DFT (PBEsol) run on ordered ZrSiTe0.5Se0.5 (P4mm), -2% (110) biaxial strain (remark: without LO-TO splitting) finished: maximum zone-center phonon frequency (no LO-TO splitting) = 350 cm⁻¹
r2SCAN meta-GGA run on Cr2RhAu5 (I4/mmm) (remark: without LO-TO splitting) finished: maximum zone-center phonon frequency (no LO-TO splitting) = 202 cm⁻¹
MACE-MPA-0+D3(BJ) (machine-learned potential) run on KMg4Sb3 (R-3m), +2% (0001) biaxial strain (remark: without LO-TO splitting) finished: maximum zone-center phonon frequency (no LO-TO splitting) = 288 cm⁻¹
r2SCAN meta-GGA run on Mg3NBi (Pm-3m) (remark: without LO-TO splitting) finished: maximum zone-center phonon frequency (no LO-TO splitting) = 424 cm⁻¹
DFT (PBEsol) run on HfRu2In (P4/mmm) (remark: without LO-TO splitting) finished: maximum zone-center phonon frequency (no LO-TO splitting) = 236 cm⁻¹
DFT (PBEsol) run on B11 TiAg (P4/nmm) (remark: without LO-TO splitting) finished: maximum zone-center phonon frequency (no LO-TO splitting) = 301 cm⁻¹
DFT (PBEsol) run on TaMo2AlB8 (P6/mmm) (remark: without LO-TO splitting) finished: maximum zone-center phonon frequency (no LO-TO splitting) = 891 cm⁻¹
PET-MAD-S 1.6+D3(BJ) (machine-learned potential) run on HfS2 (Pnma) (remark: without LO-TO splitting) finished: maximum zone-center phonon frequency (no LO-TO splitting) = 388 cm⁻¹ [experimental value: HfS2 (1T, P-3m1): highest zone-centre phonon = 340.2 cm⁻¹ (300 K, Raman scattering)]
HSE06 hybrid DFT run on ordered CuIn0.5Al0.5Te0.5Se1.5 (P1) (remark: without LO-TO splitting) finished: maximum zone-center phonon frequency (no LO-TO splitting) = 344 cm⁻¹
HSE06 hybrid DFT run on TaGe2 (P6222), at 5 GPa (remark: without LO-TO splitting) finished: maximum zone-center phonon frequency (no LO-TO splitting) = 267 cm⁻¹
PET-OMat-S (machine-learned potential) run on RuPtNi2Ge2 (P4mm) (remark: without LO-TO splitting) finished: maximum zone-center phonon frequency (no LO-TO splitting) = 281 cm⁻¹
rVV10 run on PbTiS2Se2 (P3m1) (remark: without LO-TO splitting) finished: maximum zone-center phonon frequency (no LO-TO splitting) = 283 cm⁻¹